{"compound": "Sc2CF2", "space_group": "P-3m1", "method": "r2SCAN+rVV10", "cell volume per atom [Å³ per atom]": 12}
{"compound": "Mg2Hg3ZnS6", "space_group": "P3m1", "system": "at a pressure of 2 GPa", "method": "DFT-HSE06", "cell volume per atom [Å³ per atom]": 23}
{"compound": "cubic SrNbO3", "method": "BLYP", "density of states within about 0.2 eV of the Fermi energy [states/eV per atom]": 0.269}
{"compound": "Mn4Si7", "space_group": "P-4c2", "system": "+1.6% uniaxial strain along [001], other dimensions held", "method": "HISS", "remark": "doubtful", "hole eff. mass (directional harmonic avg.) [m0]": 1.452}
{"compound": "MnVSe3", "space_group": "P2_1/m", "method": "optB86b-vdW", "density of states within about 0.2 eV of the Fermi energy [states/eV per atom]": 0.639, "largest on-site spin moment [Bohr magnetons]": 3.327}
{"compound": "γ-ZrH", "space_group": "P42/mmc", "system": "-0.8% biaxial strain in the (001) plane", "method": "PET-MAD-S 1.6 (machine-learned potential)", "remark": "without LO-TO splitting", "highest Γ-point phonon frequency [cm⁻¹]": 1460}
{"compound": "SrMn2Te3", "space_group": "P-3m1", "method": "LDA (VWN)", "remark": "not the ground state", "theoretical electronic band gap [eV]": 0.0}
{"compound": "BaTi2O5", "space_group": "Pnma", "system": "+1.5% biaxial strain in the (100) plane, other dimensions held", "method": "B3PW91", "theoretical electronic band gap [eV]": 4.7, "lab value": "BaTi2O5 (C2): optical gap = 3.4 eV (roughly, at an unstated temperature, from the optical absorption edge, on a single crystal)"}
{"compound": "CsAgAu2Se2", "space_group": "C2/m", "system": "ordered C2/m structure with 33% unlike-atom pairs", "method": "DFT-HSE06", "E_form [eV/atom]": -0.6}
{"compound": "Ta", "space_group": "Fm-3m", "method": "DFT-PBEsol", "cell volume per atom [Å³ per atom]": 18, "lab value": "Ta (P-421m): volume = 18.41 Å³/atom (diffraction)"}
{"compound": "SrAu3Ni2", "space_group": "P6/mmm", "method": "vdW-DF-cx", "net magnetic moment μ [μB per atom]": 0.0}
{"compound": "Ni5Cu3In4", "space_group": "P3m1", "system": "at a pressure of 4 GPa", "method": "DFT (LDA)", "density of states within about 0.4 eV of the Fermi energy [states/eV per atom]": 0.549}
{"compound": "Pb2ZrSnO6", "space_group": "Pm", "system": "biaxially strained by +1.5% in the (001) plane, cell otherwise fixed", "method": "HSE06@PBE", "theoretical Eg^dir [eV]": 3.603}
{"compound": "Sr2IrInO6", "space_group": "C2/m", "method": "MGGAC", "density of states within about 0.2 eV of the Fermi energy [states/eV per atom]": 0.199, "spin polarization P close to the Fermi level [%]": -99.16, "largest on-site spin moment [Bohr magnetons]": 1.205}
{"compound": "RaSrCaFeS6", "space_group": "F-43m", "system": "spins alternating (001) planes", "method": "DFT-r2SCAN", "density of states within about 0.4 eV of the Fermi energy [states/eV per atom]": 0.607, "largest on-site spin moment [Bohr magnetons]": 2.523}
{"compound": "NbSnTeS2Se", "space_group": "Cm", "method": "rVV10", "cell volume per atom [Å³ per atom]": 27}
{"compound": "CuSiF6", "space_group": "P-1", "method": "WC", "largest on-site spin moment [Bohr magnetons]": 0.762}
{"compound": "Mn2Al3Ga3", "space_group": "C222", "method": "DFT-HSE06", "density of states within about 0.2 eV of the Fermi energy [states/eV per atom]": 0.358, "spin polarization P close to the Fermi level [%]": -17.38, "largest on-site spin moment [Bohr magnetons]": 4.094}
{"compound": "α-KrF2", "system": "at a pressure of 2 GPa", "method": "r2SCAN+D3(BJ)", "remark": "without LO-TO splitting", "highest Γ-point phonon frequency [cm⁻¹]": 499}
{"compound": "W3MoCu2Al10", "space_group": "P4/mmm", "method": "DFT-PBEsol", "cell parameter a [angstrom]": 5.303, "cell length c [angstrom]": 8.207, "theoretical density [g cm⁻³]": 7.513, "average nearest-neighbor distance ⟨dNN⟩ [angstrom]": 2.652}
{"compound": "SnZrTi2O8", "space_group": "P422", "method": "LAK", "cell volume per atom [Å³ per atom]": 11}
{"compound": "MnFe5In4", "space_group": "P4/mmm", "method": "DFT-PBEsol", "cell volume per atom [Å³ per atom]": 15}
{"compound": "Li3PSe4", "space_group": "Pmn2_1", "system": "under biaxial strain of -2.4% in the (010) plane", "method": "HISS", "theoretical Eg^dir [eV]": 3.329}
{"compound": "AsNO", "space_group": "I2_12_12_1", "system": "in the PNO lattice", "method": "DFT-PBEsol", "incompressibility [GPa]": 72}
{"compound": "Gd2Fe2O3Se2", "space_group": "I4/mmm", "method": "DFT-r2SCAN", "E_form [eV/atom]": -2.2}
{"compound": "Cu3AsSe4", "space_group": "Pc", "method": "DFT-HSE06", "density of states within about 0.4 eV of the Fermi energy [states/eV per atom]": 0.469}
{"compound": "Sc3Y4BN8", "space_group": "P3m1", "method": "DFT-PBEsol", "theoretical electronic band gap [eV]": 0.0}
{"compound": "Cd5HgSe3Te3", "space_group": "P3m1", "method": "DFT-PBEsol", "theoretical electronic band gap [eV]": 0.0}
{"compound": "UPd4Sn", "space_group": "F-43m", "method": "DFT-HSE06", "density of states within about 0.2 eV of the Fermi energy [states/eV per atom]": 0.814, "spin polarization P close to the Fermi level [%]": 27.12, "largest on-site spin moment [Bohr magnetons]": 2.287}
{"compound": "tetragonal Mo2B", "method": "PBEsol+DMFT", "maximum long-time d-shell magnetic moment in the paramagnetic phase [Bohr magnetons]": 0.053, "maximum short-time (τ = 0) d-shell moment [Bohr magnetons]": 1.735, "quasiparticle mass renormalization": 1.095}
{"compound": "Sr2Rh4CuSb3", "space_group": "P-4m2", "method": "SevenNet-l3i5 (machine-learned potential)", "cell volume per atom [Å³ per atom]": 21}
{"compound": "C10H8Cl2AgI2N2", "space_group": "P-1", "method": "DFT-PBEsol", "remark": "doubtful: a missing or small moment may come from starting with too little spin, or none", "density of states within about 0.4 eV of the Fermi energy [states/eV per atom]": 0.110}